With DFT-r2SCAN, we obtain for vacancy-ordered double perovskite potassium hexabromoplatinate(IV) (remark: doubtful) a harmonic average of the effective mass of holes over crystal directions of 1.105 m0.
Calculations on PbAl2ZrO6 [Imm2] with SevenNet-0 (machine-learned potential) yield an E_f of -2.60 eV atom⁻¹.
Calculations on Na3Li3Cl4I2 [P2/m] (+1.5% biaxial strain in the (100) plane) with DFT-PBEsol yield a conduction-band effective mass of 0.40 m0.
Calculations on HfLaNO2 [Pmma] (at p = 6 GPa) with DFT-r2SCAN yield a calculated band gap E_g of 1.71 eV. Experimentally, HfLaNO2 (Pnma) at ambient pressure has a band gap of 3.35 eV.
Calculations on Ge4WZr [P2] ((001) plane strained biaxially by +1.5%, remaining dimensions unchanged) with r²SCAN+SOC yield a calculated band gap E_g of 0.00 eV.
With DFT-r2SCAN, we obtain for Fe7Co [Im-3m] (+2% biaxial strain in the (001) plane, other dimensions held) a net magnetic moment μ of 2.55 μ_B/atom.
With MACE-MPA-0 (machine-learned potential), we obtain for P3Ru2 [P63/mmc] a V/N of 14.6 Å^3/atom.
With DFT-PBEsol, we obtain for rock-salt NbC [Fm-3m] (+2.25% biaxial strain in the (001) plane) a DOS within ~0.2 eV of E_F of 0.387 states/eV per atom and an average v_F of 7.775 10⁵ m/s.
With revPBE, we obtain for MoAu7 [Im-3m] a DOS within ~0.2 eV of E_F of 0.418 states/eV per atom, a spin polarization around the Fermi energy of 37.52 % and a largest single-site spin moment (m_max) of 2.661 μ_B.
Calculations on Ba2O6RuTa [P4/mmm] (-3% strain along [100], no Poisson relaxation) with DFT-r2SCAN yield a mean nearest-neighbour distance of 2.130 Å, a shortest center-to-vertex distance in the Ta coordination polyhedron of 1.962 Å and a distance from Ta to its farthest first-shell neighbor of 2.035 Å.
With CHGNet 0.3.0 (machine-learned potential), we obtain for monoclinic zinc tungstate a V/N of 11.6 Å^3/atom. As measured, ZnWO4 (P2/c) has a volume of 11.07 Å³/atom (293 K, diffraction).
With PET-OMat-S (machine-learned potential), we obtain for FeMgPd [Imma] (remark: without LO-TO splitting) an ω_max(Γ) of 303 1/cm.
Calculations on CoPtSi2 [Pmc21] with DFT-PBEsol yield a DOS within ~0.2 eV of E_F of 0.230 states/eV per atom.
Calculations on S3Sb4Te3 [P2/m] with PBE+D3(BJ) (remark: without LO-TO splitting) yield an ω_max(Γ) of 240 1/cm.
Calculations on CoCu [P4/nmm] with WC yield a DOS within ~0.2 eV of E_F of 0.935 states/eV per atom, an average v_F of 3.119 10⁵ m/s, a spin polarization around the Fermi energy of -59.24 % and a largest single-site spin moment (m_max) of 1.449 μ_B.
With DFT-PBEsol, we obtain for B2 AlSc [Pm-3m] ((111) plane strained biaxially by +4.5%, remaining dimensions unchanged) a mean nearest-neighbour distance of 2.897 Å, a shortest center-to-vertex distance in the Sc coordination polyhedron of 2.897 Å and a distance from Sc to its farthest first-shell neighbor of 3.013 Å.
With DFT-PBEsol, we obtain for Bi3Th5 [P63/mcm] an E_f of -0.45 eV atom⁻¹.
Calculations on MgCdZn2O4 [Amm2] (+2.25% shear strain between [001] and [010]) with DFT-PBEsol yield a calculated band gap E_g of 0.66 eV.
With DFT-r2SCAN, we obtain for Ca2H6Hg [I4/mmm] a V/N of 11.4 Å^3/atom.
Calculations on a nanosheet of molybdenum disulfide (biaxial in-plane strain ε = +2.4%) with DFT (LDA) (remark: without LO-TO splitting) yield an ω_max(Γ) of 467 1/cm.
With DFT-r2SCAN, we obtain for trizinc diantimonide [Pn-3m] (at p = 1.5 GPa) a lattice parameter along the a axis of 6.224 Å, a D_calc of 6.055 g/cm³, a mean nearest-neighbour distance of 2.695 Å, a shortest center-to-vertex distance in the Sb coordination polyhedron of 2.695 Å, a distance from Sb to its farthest first-shell neighbor of 2.695 Å and a volume strain ε_V of -2.638 %. Measurements on Zn3Sb2 (phase not stated) at ambient pressure find a density of 6.327 g/cm³.
Calculations on CdI2-type platinum diselenide (under biaxial strain of -1% in the (0001) plane) with PBE+D3(BJ) yield a V/N of 19.7 Å^3/atom. Experiment gives unstrained PtSe2 (P-3m1) a volume of 20.18 Å³/atom (diffraction).
With DFT-PBE, we obtain for C5Mo2Ta3 [Immm] an E_f of -0.35 eV atom⁻¹.
With DFT-PBE, we obtain for S4SnZr [P-3m1] (remark: doubtful: it includes the strain energy of another functional's geometry) an E_f of -0.95 eV atom⁻¹.